Gd2Sn2O7 (Fd-3m): theory against experiment

Curie-Weiss temperature. Calculations give -15 K with r2SCAN meta-GGA. Measurements give -8.6 K.

Bulk modulus. Calculations give 185 GPa with r2SCAN meta-GGA. Experiment gives 192.8 GPa (powder, ultrasonic resonance) and 193 GPa (polycrystal, ultrasonic resonance).